Compound	Symmetry	System	experimental value	Theory	Result
MnCoNi10	C2/m	-	-	DFT (r2SCAN)	mass density 9.017 g/cc; average nearest-neighbor distance ⟨d_NN⟩ 2.453 Å; a 7.018 Å; b-axis lattice constant 7.020 Å; c-axis lattice parameter 5.525 Å; interaxial angle β in the conventional cell 108.5 degrees
lithium niobate-type ZnGeO3	-	-	-	hybrid DFT (HSE06)	computed energy band gap 3.68 eV
NbCr2C2	R-3m	uniaxially strained by +1.5% along [1-100]	-	r2SCAN+SOC	V/N 10.6 Å³/atom
TiRh4Zn2Ge	P4/mmm	-	-	PET-OMat-S (machine-learned potential)	Voigt–Reuss–Hill shear modulus 68.43 GPa; Hill-averaged Young's modulus 182.9 GPa; elastic stiffness c11 287.1 GPa; elastic stiffness c12 112.3 GPa; elastic stiffness c13 156.7 GPa; elastic stiffness c33 250.1 GPa
Sn2Ge3S2Se3	R3m	-	-	HSEsol	V/N 22.9 Å³/atom
MoCo2Au2	P-3m1	-	-	hybrid DFT (HSE06)	D(E) averaged from about 0.2 eV below to about 0.2 eV above E_F 0.417 states/eV per atom; DOS spin polarization near E_F 2.62 %; highest spin magnetic moment among all atomic sites 2.043 Bohr magnetons
MgCuF4	P21/c	-	-	SevenNet-l3i5 (machine-learned potential)	lowest zone-center optical phonon frequency (negative if imaginary) 71.83 cm-1
coesite (SiO2)	-	ε_biax = +1% in the (010) plane	unstrained SiO2 (P42/mnm): optical gap 8.75 eV (single crystal, 290 K, optical absorption threshold)	B3LYP	computed min. direct gap 8.117 eV